| crystal | symmetry | system | method | remark | result | experiment |
|---|---|---|---|---|---|---|
| NaBaVF6 | P312 | - | hybrid DFT (HSE06) | - | largest local magnetic moment (spin contribution) 1.869 μB | - |
| CaMn2As2 | P4/nmm | - | PBEsol+SOC | not the ground state | largest local magnetic moment (spin contribution) 3.684 μB; maximum absolute site-resolved orbital moment m_orb 0.031 μB | - |
| Y2CoCrO6 | R-3 | in the La2CoCrO6 lattice | hybrid DFT (HSE06) | - | largest local magnetic moment (spin contribution) 2.476 μB | - |
| weberite-type Gd3NbO7 | C2221 | +1.5% shear deformation between [010] and [100] | DFT-PBEsol | - | largest local magnetic moment (spin contribution) 6.778 μB; energy relative to the unstrained structure 0.642 meV per atom; shear stress 0.997 GPa | - |
| CrPt2In | P4/mmm | +2.4% (001) biaxial strain | WC | - | largest local magnetic moment (spin contribution) 3.806 μB | - |
| Sr2CaIrO6 | P21/c | - | DFT (r2SCAN) | not the ground state; doubtful: differences from other cells or methods may come from unequal k-meshes, smearings or other settings | largest local magnetic moment (spin contribution) 1.376 μB | ordered moment = 1.33 μB (powder, for Ir, neutron diffraction) |
| Ag3Mn3VSe8 | R-3m | - | hybrid DFT (HSE06) | - | largest local magnetic moment (spin contribution) 4.136 μB | - |
| Rb2MnBr4 | Fmmm | +2% axial strain in the [001] direction | B1WC | - | largest local magnetic moment (spin contribution) 4.481 μB | - |
| Th3P4-type U3Sb4 | - | +2.4% (111) biaxial strain | MS1 | - | largest local magnetic moment (spin contribution) 2.207 μB | unstrained U3Sb4 (Th3P4 type, I-43d): ordered moment = 2.36 μB (for U, U5-6 sites, net moment along [001]) |
| C12H12Br2Cl2CuN2 | P-1 | biaxially strained by +3% in the (001) plane, cell otherwise fixed | N12-SX | - | largest local magnetic moment (spin contribution) 0.599 μB | - |
| CuSiO3 (copper(II) metasilicate) | Pmma | -1.6% (001) biaxial strain | r2SCAN+rVV10 | not the ground state | largest local magnetic moment (spin contribution) 0.693 μB | - |
| Sr2RuBiO6 | Fm-3m | - | DFT-PBEsol | - | largest local magnetic moment (spin contribution) 1.984 μB | - |
| Mn2CuGaN | P4/mmm | - | hybrid DFT (HSE06) | not the ground state | largest local magnetic moment (spin contribution) 3.853 μB | - |
| cubic calcium manganese oxide | - | - | DFT (r2SCAN) | not the ground state | largest local magnetic moment (spin contribution) 2.506 μB; average DOS within approximately ±0.2 eV of the Fermi level 0.085 states/eV per atom; spin polarization near the Fermi level -51.92 % | CaMnO3 (perovskite, Pnma): ordered moment = 2.6 μB (for Mn, neutron diffraction) |
| Mg4MnSe4Te | I-4 | - | PBEsol+U | - | largest local magnetic moment (spin contribution) 4.549 μB | - |
| ilmenite nickel titanium trioxide | - | -2% axial strain in the [0001] direction | hybrid DFT (HSE06) | - | largest local magnetic moment (spin contribution) 1.716 μB; energy relative to the unstrained structure 3.138 meV per atom; uniaxial stress (tension positive) -4.776 GPa | unstrained NiTiO3 (R-3): ordered moment = 2.3 μB (for Ni, neutron diffraction) |
| CsCrTeO6 | P312 | at a pressure of 5 GPa | WC | - | largest local magnetic moment (spin contribution) 0.952 μB | - |
| MgMnF6 | Fm-3m | spin spiral with a rotation angle of 90° | hybrid DFT (HSE06) | - | largest local magnetic moment (spin contribution) 2.821 μB | - |
| NaLi2CrF6 | R-3 | - | DSH | - | largest local magnetic moment (spin contribution) 2.921 μB | - |
| Na5CoSeO2 | P4/mmm | - | MS-PBEl | - | largest local magnetic moment (spin contribution) 1.793 μB | - |
| Cd2FeHgTe4 | Pmm2 | - | optB88-vdW+U | - | largest local magnetic moment (spin contribution) 3.626 μB | - |
| LiMnIrO6 | P-31m | - | DFT (r2SCAN) | - | largest local magnetic moment (spin contribution) 2.660 μB; energy relative to the P312 ordering 85.61 meV per atom | - |
| CaInVF6 | P312 | +1% uniaxial strain along [0001] | DFT (r2SCAN) | - | largest local magnetic moment (spin contribution) 1.856 μB; energy relative to the unstrained structure -0.091 meV per atom; uniaxial stress (tension positive) 0.161 GPa | - |
| FeB (iron monoboride) | Cmcm | ↑↑ spin arrangement | PBEsol+SOC | - | largest local magnetic moment (spin contribution) 1.175 μB; maximum absolute site-resolved orbital moment m_orb 0.020 μB | FeB (Pnma): ordered moment = 1.1 μB (for Fe, 4 K, magnetisation) |
| Ba5Ni2VO10 | I4/mmm | - | DFT (r2SCAN) | - | largest local magnetic moment (spin contribution) 1.240 μB | - |
| BaMn2F6 | P-31m | magnetic ordering: UUD | hybrid DFT (HSE06) | - | largest local magnetic moment (spin contribution) 4.641 μB; energy relative to the ferromagnetically initialized state -0.070 meV per Mn atom | - |
| MgMn4Se2Te3 | I-4m2 | spins alternating (110) planes | DFT (r2SCAN) | - | largest local magnetic moment (spin contribution) 4.351 μB; E − EFM (FM-initialized reference) -102.8 meV per Mn atom | - |
| Sr2FeAsO6 | I4/m | ↑↓↑↓ spin stacking of (001) planes | DFT (r2SCAN) | - | largest local magnetic moment (spin contribution) 4.022 μB; 50th-percentile optical transition energy 6.672 eV | - |
| TiTe5 | Cmmm | - | PBEsol+SOC | - | largest local magnetic moment (spin contribution) 0.696 μB; maximum absolute site-resolved orbital moment m_orb 0.021 μB | - |
| KCdCrBr6 | P312 | +1% biaxial strain in the (0001) plane, other dimensions held | SCAN | - | largest local magnetic moment (spin contribution) 2.966 μB | - |
| C6H18Cr2N12 | R-3 | +0.8% axial strain in the [1-100] direction | DFT (r2SCAN) | - | largest local magnetic moment (spin contribution) 2.699 μB | - |
| Cs2MnF2I4 | I4/mmm | - | hybrid DFT (HSE06) | - | largest local magnetic moment (spin contribution) 3.515 μB | - |